We ran WC on ScNbO₄ in P4̄m2 and found that its hole conductivity effective mass (directional harmonic mean) is 1.253 m_0.
We ran MS2 on CuGaSSe in Pmm2 (remark: doubtful: the gap is so narrow that the bands may be inverted) and found that its hole conductivity effective mass (directional harmonic mean) is 0.158 m_0.
When ordered WS₁.₅Se₀.₅ in P3m1 is calculated with PBE+D3(BJ), the hole conductivity effective mass (directional harmonic mean) is 0.678 m_0.
When h-BN (-2.4% biaxial strain parallel to (0001)) is calculated with rev-vdW-DF2 (remark: doubtful), the hole conductivity effective mass (directional harmonic mean) is 0.907 m_0.
When Ge₄N₄OS in Cm (+2% [010] uniaxial strain, lateral dimensions fixed) is calculated with PBE+D3 (remark: doubtful), the hole conductivity effective mass (directional harmonic mean) is 2.067 m_0.
When KAuO2 in Cmcm (-1% uniaxial strain along [001]) is calculated with GGA-PBE (remark: doubtful), the hole conductivity effective mass (directional harmonic mean) is 2.549 m_0.
When SrAl₂Se₄ in Cccm is calculated with rSCAN (remark: doubtful), the hole conductivity effective mass (directional harmonic mean) is 0.728 m_0.
We ran DFT-LDA on ordered Mg₀.₅Zn₀.₅Te in P4̄m2 and found that its hole conductivity effective mass (directional harmonic mean) is 0.257 m_0.
When PbSiC₂ in P3m1 (using the SnSiC₂ cell parameters) is calculated with revPBE, the hole conductivity effective mass (directional harmonic mean) is 0.418 m_0.
We ran GGA-PBE on La₃YO₆ in P3m1 (remark: doubtful) and found that its hole conductivity effective mass (directional harmonic mean) is 2.507 m_0.
We ran DFT-LDA on ordered Hf₀.₅Ti₀.₅O₂ in I4̄m2 (+1% biaxial strain parallel to (110)) (remark: doubtful) and found that its hole conductivity effective mass (directional harmonic mean) is 2.540 m_0.
We ran GGA-PBEsol on rock-salt NaBr and found that its hole conductivity effective mass (directional harmonic mean) is 0.957 m_0, its arithmetic mean of the Voigt and Reuss shear moduli is 12.20 GPa, its Hill Young's modulus EH is 30.82 GPa, its stiffness matrix element C11 is 45.75 GPa and its stiffness matrix element C12 is 9.66 GPa. When it is measured, the shear modulus is 11.6 GPa, the Young's modulus is 29 GPa, the C11 is 39.7 GPa (300 K) and the C12 is 10.13 GPa (NaCl type, single crystal, 298 K, adiabatic).
We ran rev-vdW-DF2 on GeSi₂O₆ in C2 (remark: doubtful) and found that its hole conductivity effective mass (directional harmonic mean) is 3.377 m_0.
When C40 CrSi₂ (under uniaxial strain of +1.2% in the [0001] direction) is calculated with GGA-PBEsol, the hole conductivity effective mass (directional harmonic mean) is 1.070 m_0, the E_strain is 1.964 meV/atom and the uniaxial stress (tension positive) is 4.464 GPa. Experiment gives unstrained CrSi2 (C40, P6222) a hole mass of 5 m_e (density-of-states, approximate).
When ordered HfS₁.₇₅Se₀.₂₅ in R3m is calculated with GGA-PBE, the hole conductivity effective mass (directional harmonic mean) is 0.503 m_0.
When InGa₄AlN₆ in P3m1 is calculated with mBJ, the hole conductivity effective mass (directional harmonic mean) is 0.848 m_0.